Crystal & Space group & Case & observed & Method & Calculated electronic band gap [eV] \\
\hline
AlB$_{3}$N$_{4}$ & P$\bar{4}$3m, cubic & 4 GPa & - & DFT-LDA & 3.50 \\
YGe$_{3}$ & Cmcm, orthorhombic & +2% uniaxial strain parallel to [010] & - & WC & 0.00 \\
In$_{3}$GaAlAs$_{5}$ & Cm, monoclinic & - & - & B3LYP & 0.75 \\
LaNbO$_{4}$ & P2/c, monoclinic & - & LaNbO4 (monoclinic fergusonite, C2/c): band gap 4.35 eV (powder, UV-vis diffuse reflectance) & HSE06 hybrid DFT & 4.90 \\
inverse Heusler Fe$_{2}$CoGe & - & - & - & BEEF-vdW & 0.00 \\
LaCoSi$_{3}$ & I4mm, tetragonal & - & - & DFT-LDA & 0.00 \\
AlSiS3 & P-31m & - & - & rVV10 & 1.90 \\
Rb$_{2}$InBiBr$_{6}$ & R3, rhombohedral & - & - & GW (G0W0 from PBE) & 2.92 \\
AgMnInTe$_{3}$ & P1, triclinic & biaxially strained by +3% in the (100) plane & - & HSE06 hybrid DFT & 1.17 \\
SrIrZn$_{2}$ & R3m, rhombohedral & biaxially strained by -3% in the (0001) plane & - & HSE06 hybrid DFT & 0.00 \\
AlHCl & I4/mmm, tetragonal & fixed InHCl cell & - & mBJ & 2.93 \\
MgCd$_{5}$S$_{2}$Te$_{4}$ & P3m1, trigonal & 6 GPa & - & GW (G0W0 from r²SCAN) & 1.26 \\